Simulation summary

1. Ga4PAs2Sb (space group Pm): GGA-PBE (remark: doubtful) Voigt–Reuss–Hill shear modulus 37.44 GPa, E_VRH 92.57 GPa, Poisson's ratio (Voigt–Reuss–Hill average) 0.236, empirically estimated Vickers hardness 5.654 GPa, isotropic aggregate VP 4.692 km s⁻¹, isotropic aggregate VS 2.758 km s⁻¹
2. Mn-Pt-Ni compound Mn2PtNi9 (space group P4/mmm, no. 123): MACE-MPA-0 (machine-learned potential) Voigt–Reuss–Hill shear modulus 95.30 GPa, E_VRH 245.7 GPa, elastic stiffness constant C11 281.2 GPa, elastic stiffness constant C12 154.4 GPa, elastic stiffness constant C13 150.4 GPa, elastic stiffness constant C33 272.8 GPa
3. BaLaAu10 (space group Pmmm): PET-MAD-S 1.6 (machine-learned potential) Voigt–Reuss–Hill shear modulus 8.07 GPa, E_VRH 23.54 GPa
4. GeSi4C7 (space group P-6): PET-MAD-S 1.6+D3(BJ) (machine-learned potential) (remark: doubtful: it relaxed to a cell whose proportions differ from the given one's by over 8%) Voigt–Reuss–Hill shear modulus 56.96 GPa, E_VRH 143.7 GPa, elastic stiffness constant C11 569.5 GPa, elastic stiffness constant C12 209.8 GPa, elastic stiffness constant C13 -7.46 GPa, elastic stiffness constant C33 31.25 GPa
5. Ga6SbBi5 (space group Cm, no. 8): PET-MAD-S 1.6 (machine-learned potential) Voigt–Reuss–Hill shear modulus 24.93 GPa, E_VRH 62.73 GPa, Poisson's ratio (Voigt–Reuss–Hill average) 0.258, isotropic aggregate VP 3.318 km s⁻¹, isotropic aggregate VS 1.895 km s⁻¹, θD^el 198.3 K
6. titanium platinum aluminum phosphide (Ti2Pt2AlP) (space group R3m, no. 160): PET-OMat-S (machine-learned potential) Voigt–Reuss–Hill shear modulus 49.11 GPa, E_VRH 131.7 GPa, elastic stiffness constant C11 209.6 GPa, elastic stiffness constant C12 105.4 GPa, elastic stiffness constant C13 92.93 GPa, elastic stiffness constant C33 236.4 GPa
7. boron nitride (space group F-43m, no. 216): GGA-PBE Voigt–Reuss–Hill shear modulus 384.7 GPa, E_VRH 858.1 GPa, elastic stiffness constant C11 781.3 GPa, elastic stiffness constant C12 167.1 GPa, elastic stiffness constant C44 447.2 GPa; vs expt.: shear modulus 399 GPa (zincblende, single crystal, Brillouin scattering), Young's modulus 850 GPa (cubic, ceramic, 298 K), C11 820 GPa, C12 190 GPa, C44 480 GPa
8. Sb2SSeI2 (space group P21/m): PET-MAD-S 1.6+D3(BJ) (machine-learned potential) Voigt–Reuss–Hill shear modulus 10.62 GPa, E_VRH 27.12 GPa, Poisson's ratio (Voigt–Reuss–Hill average) 0.276
9. half-Heusler SnPtTh: AM05 Voigt–Reuss–Hill shear modulus 46.47 GPa, E_VRH 123.5 GPa, elastic stiffness constant C11 201.1 GPa, elastic stiffness constant C12 79.28 GPa, elastic stiffness constant C44 38.74 GPa
10. wurtzite SiGe (space group P6_3mc, no. 186): PET-OMat-S (machine-learned potential) Voigt–Reuss–Hill shear modulus 52.20 GPa, E_VRH 126.0 GPa, relative total energy (Pmma phase taken as zero) 13.47 meV atom⁻¹, Poisson's ratio (Voigt–Reuss–Hill average) 0.207, empirically estimated Vickers hardness 7.882 GPa, isotropic aggregate VP 6.089 km s⁻¹
11. gallium indium antimonide (Ga3InSb4) (space group P3m1, no. 156): PET-MAD-S 1.6+D3(BJ) (machine-learned potential) Voigt–Reuss–Hill shear modulus 27.10 GPa, E_VRH 68.50 GPa, elastic stiffness constant C11 87.19 GPa, elastic stiffness constant C12 31.89 GPa, elastic stiffness constant C13 23.27 GPa, elastic stiffness constant C33 104.4 GPa
12. tin lead germanide (SnPb4Ge5) (space group I-4m2, no. 119): SevenNet-0 (machine-learned potential) Voigt–Reuss–Hill shear modulus 9.04 GPa, E_VRH 25.31 GPa, elastic stiffness constant C11 53.79 GPa, elastic stiffness constant C12 34.94 GPa, elastic stiffness constant C13 36.75 GPa, elastic stiffness constant C33 54.13 GPa